Simulation summary

CaBe13 (Fm-3c) | r2SCAN meta-GGA (remark: metallic, and in good metals electrons carry most of the heat) | electronic thermal conductivity by Wiedemann Franz at 300 K 46 W/(m K) | bulk over shear modulus 0.79 | longitudinal sound speed 11.8 km/s | transverse sound speed 8.08 km/s | mean sound speed 8.79 km/s | Debye temperature 1232 K | minimum lattice thermal conductivity 3.4 W/(m K)
BaCaMg2In2 (P-3m1) | r2SCAN meta-GGA (remark: metallic, and in good metals electrons carry most of the heat) | electronic thermal conductivity by Wiedemann Franz at 300 K 18 W/(m K) | bulk over shear modulus 1.36 | longitudinal sound speed 3.98 km/s | transverse sound speed 2.43 km/s | mean sound speed 2.68 km/s | Debye temperature 253 K | minimum lattice thermal conductivity 0.49 W/(m K)
Ni3In2S2 shandite | r2SCAN meta-GGA (remark: metallic, and in good metals electrons carry most of the heat) | electronic thermal conductivity by Wiedemann Franz at 300 K 29 W/(m K) | bulk over shear modulus 2.13 | longitudinal sound speed 4.51 km/s | transverse sound speed 2.42 km/s | mean sound speed 2.70 km/s | Debye temperature 319 K | minimum lattice thermal conductivity 0.82 W/(m K)
Ta4NbW (P4/mmm) | r2SCAN meta-GGA (remark: metallic, and in good metals electrons carry most of the heat) | electronic thermal conductivity by Wiedemann Franz at 300 K 46 W/(m K) | bulk over shear modulus 3.38 | longitudinal sound speed 4.34 km/s | transverse sound speed 2.00 km/s | mean sound speed 2.25 km/s | Debye temperature 258 K | minimum lattice thermal conductivity 0.69 W/(m K)
Cu6AuSi (P-6m2) | r2SCAN meta-GGA (remark: metallic, and in good metals electrons carry most of the heat) | electronic thermal conductivity by Wiedemann Franz at 300 K 79 W/(m K) | bulk over shear modulus 3.31 | longitudinal sound speed 4.73 km/s | transverse sound speed 2.20 km/s | mean sound speed 2.47 km/s | Debye temperature 318 K | minimum lattice thermal conductivity 0.95 W/(m K)
Cu4AuIn (F-43m) | r2SCAN meta-GGA (remark: metallic, and in good metals electrons carry most of the heat) | electronic thermal conductivity by Wiedemann Franz at 300 K 74 W/(m K) | bulk over shear modulus 4.36 | longitudinal sound speed 3.95 km/s | transverse sound speed 1.66 km/s | mean sound speed 1.87 km/s | Debye temperature 231 K | minimum lattice thermal conductivity 0.70 W/(m K)
Y3AgAl3Si2 (P-62m) | r2SCAN meta-GGA (remark: metallic, and in good metals electrons carry most of the heat) | electronic thermal conductivity by Wiedemann Franz at 300 K 14 W/(m K) | bulk over shear modulus 1.69 | longitudinal sound speed 5.84 km/s | transverse sound speed 3.36 km/s | mean sound speed 3.73 km/s | Debye temperature 410 K | minimum lattice thermal conductivity 0.95 W/(m K)
HfZrCTe (P6_3mc) | r2SCAN meta-GGA (remark: metallic, and in good metals electrons carry most of the heat) | electronic thermal conductivity by Wiedemann Franz at 300 K 43 W/(m K) | bulk over shear modulus 1.45 | longitudinal sound speed 5.43 km/s | transverse sound speed 3.25 km/s | mean sound speed 3.60 km/s | Debye temperature 409 K | minimum lattice thermal conductivity 0.97 W/(m K)
La2Ir2Zn (Immm) | r2SCAN meta-GGA (remark: metallic, and in good metals electrons carry most of the heat) | electronic thermal conductivity by Wiedemann Franz at 300 K 15 W/(m K) | bulk over shear modulus 4.50 | longitudinal sound speed 3.57 km/s | transverse sound speed 1.48 km/s | mean sound speed 1.67 km/s | Debye temperature 178 K | minimum lattice thermal conductivity 0.46 W/(m K)
Ta5N6 (P6_3/mcm) | r2SCAN meta-GGA (remark: metallic, and in good metals electrons carry most of the heat) | electronic thermal conductivity by Wiedemann Franz at 300 K 5.3 W/(m K) | bulk over shear modulus 1.73 | longitudinal sound speed 6.36 km/s | transverse sound speed 3.63 km/s | mean sound speed 4.03 km/s | Debye temperature 540 K | minimum lattice thermal conductivity 1.5 W/(m K)
Pd2AgGa (P4/mmm) | r2SCAN meta-GGA (remark: metallic, and in good metals electrons carry most of the heat) | electronic thermal conductivity by Wiedemann Franz at 300 K 140 W/(m K) | bulk over shear modulus 3.15 | longitudinal sound speed 4.40 km/s | transverse sound speed 2.08 km/s | mean sound speed 2.34 km/s | Debye temperature 281 K | minimum lattice thermal conductivity 0.78 W/(m K)
SmPtSn (P-62m) | r2SCAN meta-GGA (remark: metallic, and in good metals electrons carry most of the heat) | electronic thermal conductivity by Wiedemann Franz at 300 K 21 W/(m K) | bulk over shear modulus 2.04 | longitudinal sound speed 4.06 km/s | transverse sound speed 2.21 km/s | mean sound speed 2.47 km/s | Debye temperature 261 K | minimum lattice thermal conductivity 0.59 W/(m K)
SrRhZn (P4/nmm) | r2SCAN meta-GGA (remark: metallic, and in good metals electrons carry most of the heat) | electronic thermal conductivity by Wiedemann Franz at 300 K 42 W/(m K) | bulk over shear modulus 1.62 | longitudinal sound speed 3.40 km/s | transverse sound speed 1.98 km/s | mean sound speed 2.19 km/s | Debye temperature 228 K | minimum lattice thermal conductivity 0.50 W/(m K)
SrGaN (P4/nmm) | r2SCAN meta-GGA (remark: metallic, and in good metals electrons carry most of the heat) | electronic thermal conductivity by Wiedemann Franz at 300 K (PBEsol) 26 W/(m K) | bulk over shear modulus 3.47 | longitudinal sound speed 4.19 km/s | transverse sound speed 1.91 km/s | mean sound speed 2.15 km/s | Debye temperature 242 K | minimum lattice thermal conductivity 0.63 W/(m K)
Nb4NiSi (P4/mcc) | r2SCAN meta-GGA (remark: metallic, and in good metals electrons carry most of the heat) | electronic thermal conductivity by Wiedemann Franz at 300 K 7.9 W/(m K) | bulk over shear modulus 1.81 | longitudinal sound speed 6.60 km/s | transverse sound speed 3.72 km/s | mean sound speed 4.14 km/s | Debye temperature 490 K | minimum lattice thermal conductivity 1.2 W/(m K); vs expt.: Debye temperature = 415 K (calorimetric, heat capacity)
LiPdGa2 (Fm-3m) | r2SCAN meta-GGA (remark: metallic, and in good metals electrons carry most of the heat) | electronic thermal conductivity by Wiedemann Franz at 300 K 69 W/(m K) | bulk over shear modulus 3.03 | longitudinal sound speed 4.45 km/s | transverse sound speed 2.13 km/s | mean sound speed 2.39 km/s | Debye temperature 294 K | minimum lattice thermal conductivity 0.82 W/(m K)